LiTa$_{2}$O$_{5}$ (lithium tantalum oxide) in Pmmn, orthorhombic
functional: PBE+D3(BJ)
formation energy: -2.6 eV atom⁻¹

cubic LaAlO3 in Pm-3m, +1% uniaxial strain along [001]
functional: GW (G0W0 from PBE)
theoretical energy gap: 4.6 eV
measured: unstrained LaAlO3 (R-3c): band gap = 5.6 eV (single crystal, optical measurement)

GaVGe$_{2}$ (gallium vanadium germanide) in R3m, rhombohedral, pressurized to 2 GPa
functional: PBE+D3(BJ)
lattice parameter a: 2.794 Å
c: 28.28 Å
D$_{calc}$: 6.928 g cm⁻³
mean nearest-neighbour distance: 2.688 Å
minimum distance from Ge to its nearest neighbors: 2.658 Å
largest Ge–ligand distance in the first coordination shell: 3.184 Å

L12 Pt3Ag in Pm-3m, +0.5% biaxial strain in the (110) plane
functional: PBEsol
remark: without LO-TO splitting
ω$_{max}$(Γ): 205 cm⁻¹

K3Sb in P63/mmc
functional: r2SCAN
theoretical direct band gap: 0.825 eV
measured: band gap = 1.1 eV (hexagonal, Na3As type, n-type)

tungsten vanadium sulfide WVS4 in P-6m2, no. 187
functional: PBE+D3(BJ)
lattice parameter a: 3.149 Å
c: 11.85 Å
D$_{calc}$: 5.924 g cm⁻³
mean nearest-neighbour distance: 2.376 Å
minimum distance from V to its nearest neighbors: 2.347 Å
largest V–ligand distance in the first coordination shell: 2.347 Å

Bi2 Sb1 Te3 in P$\bar{3}$m1, trigonal
functional: PBEsol
remark: doubtful
density of states within about 0.2 eV of the Fermi energy: 0.562 states/eV per atom

B1 In1 P2 in R3m, rhombohedral, at the lattice parameters of GaBP$_{2}$
functional: PBE
theoretical energy gap: 0.0 eV

B1 Li1 Se2 in P3m1, trigonal
functional: LDA
remark: without LO-TO splitting
ω$_{max}$(Γ): 791 cm⁻¹

ordered WS$_{1.5}$Se$_{0.5}$ in P3m1, trigonal
functional: GFN1-xTB (tight binding)
remark: doubtful: it relaxed to a cell whose proportions differ from the given one's by over 8%
theoretical energy gap: 1.6 eV

H1 O2 Ta1 in P4/mmm, tetragonal, at the lattice parameters of TaO$_{2}$F
functional: PBEsol
electron band mass: 0.50 m0

FePtNi in P3m1, -1.5% biaxial strain in the (0001) plane
functional: PBE
net magnetization: 1.2 μB/atom

KTlCl$_{2}$ (potassium thallium chloride) in P$\bar{3}$m1, trigonal
functional: RPBE
hole eff. mass (directional harmonic avg.): 1.690 m0
shear modulus (VRH average): 6.69 GPa
isotropic Young's modulus in the Voigt–Reuss–Hill (VRH) scheme: 17.53 GPa
C11: 22.60 GPa
C12: 11.83 GPa

ordered MoSe$_{0.25}$Te$_{1.75}$ in Pm, monoclinic
functional: HSE06@PBE
theoretical direct band gap: 1.249 eV

Mo3 Se4 Te4 Ti1, 2D sheet
functional: PBE
remark: doubtful
work function Φ: 5.3 eV

Ta$_{3}$Ni$_{2}$Si (tantalum nickel silicide) in Fd$\bar{3}$m, cubic
functional: PBE
formation energy: -0.4 eV atom⁻¹

Mo9PtNiCu in P4mm
functional: PBEsol
formation energy: 0.1 eV atom⁻¹

Cs2NaInCl6 in Fm-3m, +0.8% biaxial strain in the (001) plane
functional: PBEsol
remark: doubtful
hole eff. mass (directional harmonic avg.): 1.618 m0

CdSnO$_{3}$ (cadmium metastannate) in C2/m, monoclinic
functional: MACE-MPA-0 (machine-learned potential)
wavenumber of the lowest-lying optical phonon at the Brillouin zone centre (negative if imaginary): 64.53 cm⁻¹

Zr$_{3}$VC$_{4}$ (zirconium vanadium carbide) in Pm$\bar{3}$m, cubic, under biaxial strain of -2% in the (110) plane
functional: LDA
volume per atom: 11 Å³ per atom

Mg$_{2}$CaHgO$_{4}$ (magnesium calcium mercury oxide) in R3m, rhombohedral
functional: LDA
remark: doubtful: it includes the strain energy of another functional's geometry
formation energy: -2.5 eV atom⁻¹

SnCd$_{2}$S$_{3}$ (tin cadmium sulfide) in I4/mmm, tetragonal
functional: PBE
volume per atom: 22 Å³ per atom

Cs$_{2}$LiVO$_{4}$ (cesium lithium vanadium oxide) in Cmc2$_{1}$, orthorhombic, under biaxial strain of -1% in the (001) plane
functional: PBE+U
electron band mass: 3.76 m0

ordered Mg$_{0.5}$Zn$_{0.5}$O in R3m, rhombohedral
functional: PBE
C33: 215.7 GPa
C44: 41.34 GPa

YAg$_{2}$P$_{2}$ (yttrium silver phosphide) in I4/mmm, tetragonal
functional: vdW-DF
wavenumber of the lowest-lying optical phonon at the Brillouin zone centre (negative if imaginary): 17.10 cm⁻¹

Hg1 Mg2 Pt2 Si2 Tl1 in P3m1, trigonal, under biaxial strain of +1.6% in the (0001) plane
functional: PBE
density of states within about 0.4 eV of the Fermi energy: 0.316 states/eV per atom
energy relative to the unstrained structure: 4.194 meV/atom
average in-plane stress (σ$_{xx}$ + σ$_{yy}$)/2 (tensile > 0): 2.299 GPa

cubic PbZrO3 in Pm-3m, started as Pm-3m
functional: PBE
volume per atom: 15 Å³ per atom
measured: PbZrO3 (Pbam): volume = 14.27 Å³/atom (100 K, diffraction)

Cr$_{2}$Si (chromium silicide) in P$\bar{3}$m1, trigonal
functional: PBEsol
remark: doubtful
density of states within about 0.2 eV of the Fermi energy: 0.755 states/eV per atom
spin polarization around the Fermi energy: -41.86 %
largest local spin magnetic moment μ$_{spin}$: 1.672 Bohr magnetons

LiVF$_{3}$ (lithium vanadium fluoride) in R$\bar{3}$, rhombohedral
functional: mBJ
largest local spin magnetic moment μ$_{spin}$: 2.715 Bohr magnetons

Mo2 S1 Se2 Te1 in P3m1, trigonal, applied [11$\bar{2}$0]–[0001] shear of +2.25%
functional: HSE06
theoretical direct band gap: 1.188 eV

ordered InTe$_{0.5}$Se$_{0.5}$, 2D sheet, in-plane strain: +2%, biaxial
functional: PBEsol
ionization potential: 5.2 eV

As1 Br1 Zr1, 2D sheet
functional: PBE
lattice parameter a: 3.836 Å
mean nearest-neighbour distance: 2.708 Å
thickness between the outermost atoms: 3.258 Å
minimum distance from Zr to its nearest neighbors: 2.612 Å
largest Zr–ligand distance in the first coordination shell: 2.901 Å